First-principles data

Cs2S5 (P212121) by r2SCAN+rVV10 => m_e* along c 1.2 m_0, electron effective mass along a 2.1 m_0, electron effective mass m_e* along the b direction 2.8 m_0
C10H12N2 (Cc, monoclinic) by r2SCAN+rVV10 => electron m* at 2° relative to the a axis 2.5 m_0, electron effective mass m_e* along the b direction 8.5 m_0
TaVSi4 (P2, monoclinic) by r2SCAN meta-GGA => B_0 190 GPa
PbB2O3F2 (P31m, trigonal) by r2SCAN meta-GGA => G 58.6 GPa, Young modulus 139 GPa, Poisson's ratio ν 0.19, ρ_calc 6.24 g/cm3, modulus of hydrostatic compression 64.2 GPa, A_U 1.5
Ni5InAs (P4/mmm, tetragonal) by r2SCAN meta-GGA => zz component of the In electric-field-gradient tensor in its principal axis system -1.96 ×10²¹ V/m², In quadrupolar asymmetry parameter η_Q 0.00, In NQCC (absolute value) 36.7 MHz, highest pure quadrupole resonance frequency of indium 6.11 MHz, zz component of the As electric-field-gradient tensor in its principal axis system 3.75 ×10²¹ V/m², As quadrupolar asymmetry parameter η_Q 0.00
orthorhombic distrontium silicide by r2SCAN meta-GGA => bandgap (r2SCAN, SOC not included) 0.62 eV
SrCoWO6 (C2) by r2SCAN+U shifted to the HSE06 gap => photon energy hν at the 1 per micron onset of direct absorption 3.17 eV, computed absorption onset relative to the band gap 0.13 eV, photon energy hν at the 10 per micron onset of direct absorption 3.28 eV, absorption coefficient at 589 nm from direct transitions 0.00 per μm, maximum theoretical PV efficiency for a 0.5-micrometer-thick absorber (direct absorption only) 2.8 %
Fr4CuSi2O7 (P-1, triclinic) by r2SCAN meta-GGA => maximum integrated spin magnetization within an atomic sphere 0.61 μB
La2MgCoAl (P4/mmm, tetragonal) by r2SCAN meta-GGA => CIELAB lightness L* 80, a* coordinate in CIELAB color space -2, b* value 2, chroma (C*_ab) 2
TbB3O6 (C2/c) by r2SCAN meta-GGA => splitting of the top two valence bands 0.10 eV
K2MgPu2Se6 (C2/m, monoclinic) by r2SCAN+rVV10 => magnetic moment per atom 0.73 Bohr magnetons per atom
CsNi(CN)2Cl (I4/mmm, tetragonal) by r2SCAN meta-GGA => Cl NQCC (absolute value) 17.4 MHz, highest pure quadrupole resonance frequency of chlorine 8.72 MHz
TiOF2 (titanium oxydifluoride) (C222_1, orthorhombic) by HSE06 hybrid DFT => computed energy gap 5.04 eV [observed: TiOF2 (cubic, Pm-3m): band gap = 2.97 eV (powder, UV-Vis diffuse reflectance)]
V6MnGa (Amm2, orthorhombic) by r2SCAN meta-GGA => DOS(E_F) 0.92 per eV per atom
Pd4Au3Sb (I4/mmm, tetragonal) by r2SCAN meta-GGA => free-carrier plasma frequency 5.36 eV, square root of the mean-square Fermi velocity 7.28 ×10⁵ m/s, ρ·λ 12.9 ×10⁻¹⁶ Ω m², minimum plasma frequency 4.67 eV, Drude plasma energy (maximum over directions) 5.67 eV, product of resistivity and electron mean free path along the most favourable axis 11.4 ×10⁻¹⁶ Ω m²
CaSn4Te5 (Immm, orthorhombic) by r2SCAN+rVV10 shifted to the HSE06 gap => computed absorption onset relative to the band gap 0.15 eV, photon energy hν at the 10 per micron onset of direct absorption 1.12 eV, absorption coefficient at 589 nm from direct transitions 100 per μm, maximum theoretical PV efficiency for a 0.5-micrometer-thick absorber (direct absorption only) 18.3 %
K3AuS2 (R-3c, rhombohedral) by r2SCAN meta-GGA => bandgap (r2SCAN, SOC not included) 2.95 eV
C-type aluminum metaphosphate (Cc, monoclinic) by r2SCAN meta-GGA => average volume of aluminum atoms by Bader partitioning 3.2 Å3, average volume of phosphorus atoms by Bader partitioning 2.8 Å3, average volume of oxygen atoms by Bader partitioning 15.2 Å3
RbSbOSe (Cc) by r2SCAN+rVV10 => Rb 4p orbital occupancy per atom 6.0, Rb 4p-band center vs. VBM (occupied states) -10.36 eV, Sb 5s orbital occupancy per atom 1.6, Sb 5s-band center vs. VBM (occupied states) -7.43 eV, Sb 5p orbital occupancy per atom 1.9, Sb 5p-band center vs. VBM (occupied states) -3.45 eV
Th3Ni5 (P-62m, hexagonal) by r2SCAN meta-GGA => Th 6d projected DOS at the Fermi level (states/eV per Th atom) 0.59, Th 5f projected DOS at the Fermi level (states/eV per Th atom) 0.19, Ni 3d projected DOS at the Fermi level (states/eV per Ni atom) 0.28
CaSn5 (Cmmm, orthorhombic) by r2SCAN meta-GGA => CIELAB lightness L* 89, a* coordinate in CIELAB color space 1, b* value 2, chroma (C*_ab) 2
Ca3Mg4Pt4 (Immm) by r2SCAN meta-GGA => free-carrier plasma frequency 3.66 eV, square root of the mean-square Fermi velocity 5.76 ×10⁵ m/s, ρ·λ 22.9 ×10⁻¹⁶ Ω m², minimum plasma frequency 2.94 eV, Drude plasma energy (maximum over directions) 4.35 eV, product of resistivity and electron mean free path along the most favourable axis 16.5 ×10⁻¹⁶ Ω m²
Mn2Ga9 (P2_1/c, monoclinic) by r2SCAN meta-GGA => magnetic moment per atom 0.00 Bohr magnetons per atom
NaLaMgTeO6 (P2_1/m, monoclinic) by r2SCAN meta-GGA => electron effective mass m* 0.55 m_0